Simulation summary

According to G₀W₀@HSE06 with spin-orbit coupling, ZnAs2 (P21/c) has an inversion energy by G0W0 (negative if inverted) of 1.16 eV and a margin of the class by G0W0 of 1.16 eV. At the r2SCAN meta-GGA level, Ba5Sb3H (I4/mcm) shows a volume of 38.6 Å³/atom. According to HSE06 hybrid DFT, Ag2BeSiSe4 (I-4) has a calculated band gap of 2.44 eV. According to HSE06 hybrid DFT, HfSe3 (P21/m) has a calculated least direct gap of 1.00 eV and a calculated band gap with spin-orbit coupling of 0.47 eV. In experiments on it, the band gap is 1.02 eV.